We ran DFT (r2SCAN) on Er2 Ni2 Si3 (Cmcm) and found that its density ρ is 7.95 g/cc, its energy relative to the most stable decomposition products is 52 meV atom⁻¹ and its density of states at the Fermi energy is 0.43 per eV per atom.
We ran DFT (r2SCAN) on Ge1 Mn2 (P6̄2m) and found that its shear modulus is 64 GPa and its Young's modulus E is 163 GPa.
We ran r2SCAN+U on Ba1 Cu1 K1 O3 (Pbca) and found that its net magnetic moment μ is 0.00 μB/atom.
We ran DFT-LDA on BaNiO3 (P63cm) and found that its net magnetic moment μ is 0.00 μB/atom.
When Hf1 In1 Li1 Pd1 (F4̄3m) is calculated with DFT (r2SCAN), the shear modulus is 66 GPa and the Young's modulus E is 166 GPa.
We ran r2SCAN+U+rVV10 on Cu1 Mg3 O4 (P4₁22) and found that its formation energy per atom is -2.46 eV/atom.
In the lab, FePO4 (P3121) shows a bulk modulus of 24.2 GPa (high-pressure neutron powder diffraction). We ran r2SCAN+U on monoclinic FePO4 (P21/c) and found that its bulk modulus is 59 GPa.
We ran Boltzmann equation in r2SCAN, with Hg's mass set to 112.4 on Hg1 Te2 Zn1 (I4̄2d) (temperature: 300, mass of: Hg, mass: 112.4) and found that its relative coherence contribution to the lattice thermal conductivity at 300 K (BTE, r2SCAN, one element's mass changed) is 6.67 %, its 4-phonon to total scattering rate ratio τ_4ph⁻¹/τ_tot⁻¹ for heat-carrying modes with one element's mass rescaled (phonon BTE, r2SCAN, 300 K) is 30.6 %, its phonon MFP at 50% κL accumulation at 300 K from the r2SCAN BTE with the atomic mass of one element modified is 55.9 nm, its a-axis lattice thermal conductivity κ_lat at 300 K with mass substitution on one element (r2SCAN, phonon BTE) is 1.61 W/m·K, its b-axis lattice thermal conductivity at 300 K (BTE, r2SCAN) with the atomic mass of one element changed is 1.61 W/m·K and its c-axis lattice thermal conductivity at 300 K from the Boltzmann transport equation in r2SCAN with the atomic mass of one element altered is 1.72 W/m·K.
When a (1 0 1) slab of Ge1 Pb2 Sn1 Te4 (Cm) is calculated with r2SCAN+rVV10, the surface energy is 0.36 J m⁻².
We ran hybrid DFT (HSE06) on RuOs3Al12 (Pmm2) and found that its density ρ is 6.77 g/cc and its energy relative to the most stable decomposition products is 25 meV atom⁻¹.
We ran DFT (r2SCAN) on Co1 Ni2 (Pnma) and found that its max. atomic moment is 2.01 Bohr magnetons, its magnetization is 1.22 T, its modulus of the electron spin polarization P(EF) is 59 % and its energy gain of the FM state over the most stable alternative spin configuration is 96 meV per magnetic atom.
We ran DFT (r2SCAN) on Cs1 O6 V1 W1 (Cc) (non-spin-polarized) and found that its density ρ is 5.83 g/cc and its energy of cohesion is 5.83 eV/atom.
When Mg1 O7 Pd3 (P1̄) is calculated with DFT (r2SCAN), the mean atomic volume is 10.6 Å^3/atom.
We ran DFT (r2SCAN) on Al1 As1 O4 (Cmmm) (temperature: 300) and found that its max. principal κL (300 K, BTE, r2SCAN) is 69.10 W/m·K, its r2SCAN-BTE orientationally averaged lattice thermal conductivity at 300 K in the isotopically pure limit is 49.08 W/m·K, its 4ph scattering rate Γ_4ph normalised by the total rate for heat-carrying modes at 300 K (BTE with r2SCAN force constants) is 3.3 %, its mean free path above which phonons carry half of the heat at 300 K (Boltzmann transport, r²SCAN) is 67.4 nm, its κ_lat along the a axis at 300 K from the phonon Boltzmann equation in r2SCAN is 25.72 W/m·K and its lattice contribution to the thermal conductivity along b at 300 K (Boltzmann transport, r2SCAN meta-GGA) is 52.12 W/m·K.
We ran Boltzmann equation in r2SCAN on Zn4SnP4 (P-4m2) (temperature: 300) and found that its avg. lattice thermal conductivity (LTC) at 300 K with the r2SCAN meta-GGA is 4.22 W/m·K, its smallest principal value of the lattice thermal conductivity tensor at 300 K from the Boltzmann transport equation with r²SCAN is 3.73 W/m·K, its κph anisotropy ratio (max/min, 300 K, r2SCAN-BTE) is 1.20, its average relative linewidth ⟨Γ/ω⟩ at 300 K from the r2SCAN phonon Boltzmann equation is 2.16 % and its fraction of the phonon thermal conductivity carried by interband tunneling at 300 K (r2SCAN BTE) is 8.99 %.
When Cd2 Hg1 S2 Se1 (Cmc2₁) is calculated with r2SCAN+rVV10, the density ρ is 5.98 g/cc, the energy relative to the most stable decomposition products is 29 meV atom⁻¹ and the energy of cohesion is 2.62 eV/atom.
When Ag2Sn2Ge3P6 (I-42m) is calculated with r2SCAN+rVV10, the bulk modulus is 59 GPa.
We ran r2SCAN+rVV10 on F30 Hf5 O2 Tl10 (P1̄) and found that its formation energy per atom is -2.94 eV/atom.
When La2 O4 Y1 (Fd3̄m) is calculated with DFT (r2SCAN), the average interband ε2 from 800 to 2500 nm is 4.4, the mean absorption cross section per unit volume of a small sphere in water at wavelengths from 700 to 1350 nm is 10.2 μm² per μm³ and the mean absorption cross section per unit volume of a small sphere in water at wavelengths from 400 to 700 nm is 10.3 μm² per μm³.
We ran DFT (r2SCAN) on K3 Sr1 Te1 (P4/nmm) and found that its bulk modulus is 7 GPa.
We ran DFT (r2SCAN) on La2Rh5PtB4 (Pmmm) and found that its shear modulus is 106 GPa and its Young's modulus E is 273 GPa.
When Cu3 Ga3 Zn1 (P4mm) is calculated with DFT (r2SCAN), the mean atomic volume is 13.9 Å^3/atom.
When Ca2 Ge4 Mg3 Pb2 S16 Tl2 (I4̄2d) is calculated with DFT (r2SCAN), the κ_lat along the a axis at 300 K from the phonon Boltzmann equation in r2SCAN is 0.55 W/m·K, the lattice contribution to the thermal conductivity along b at 300 K (Boltzmann transport, r2SCAN meta-GGA) is 0.55 W/m·K, the phonon thermal conductivity along the c axis at 300 K from r2SCAN Boltzmann transport calculations is 0.59 W/m·K, the mean free path above which phonons carry half of the heat at 300 K (Boltzmann transport, r²SCAN) is 34.3 nm, the r2SCAN-BTE orientationally averaged lattice thermal conductivity at 300 K in the isotopically pure limit is 0.56 W/m·K and the 4ph scattering rate Γ_4ph normalised by the total rate for heat-carrying modes at 300 K (BTE with r2SCAN force constants) is 13.2 %.
We ran DFT (r2SCAN) on Ag1 Ca1 La1 S2 Se1 (R3m) and found that its formation energy per atom is -1.81 eV/atom.